DFT results

We ran vdW-DF-cx on the (110) surface of Hf5CN4 (space group I4/m) (10.2 Å film) and found that its DOS within ~0.2 eV of E_F is 0.319 states/eV per atom.
We ran DFT (PBEsol) on the (100) surface of CoNiAl2 (space group Pmma) (8.1 Å film) and found that its DOS within ~0.2 eV of E_F is 0.468 states/eV per atom.
When Cu2TlSe2 (space group No. 139) is calculated with DFT (PBEsol), the DOS within ~0.2 eV of E_F is 0.450 states/eV per atom.
When the NiSi2(111) surface (space group No. 225) (6.2 Å film) is calculated with DFT (PBEsol), the DOS within ~0.2 eV of E_F is 0.443 states/eV per atom.
We ran DFT (PBE) on the WC-type NbN(11-20) surface (8.9 Å film) and found that its DOS within ~0.2 eV of E_F is 0.555 states/eV per atom.
We ran DFT (PBE) on the MnP-type PtSi(100) surface (11.3 Å film) and found that its DOS within ~0.2 eV of E_F is 0.291 states/eV per atom.
We ran DFT (r2SCAN) on the Hf2ZrCN2(10-10) surface (space group No. 164) (11.2 Å film) and found that its DOS within ~0.2 eV of E_F is 0.239 states/eV per atom.
We ran DFT (r2SCAN) on Fe3Sn (space group No. 225) and found that its DOS within ~0.2 eV of E_F is 0.802 states/eV per atom, its mean magnitude of the group velocity on the Fermi surface is 3.537 10⁵ m/s, its spin polarisation in the vicinity of the Fermi level is -57.15 % and its largest local spin magnetic moment μ_spin is 2.770 Bohr magnetons. Experimentally, Fe3Sn (P63/mmc) has an ordered moment of 2.2 μB (for Fe, saturation magnetisation).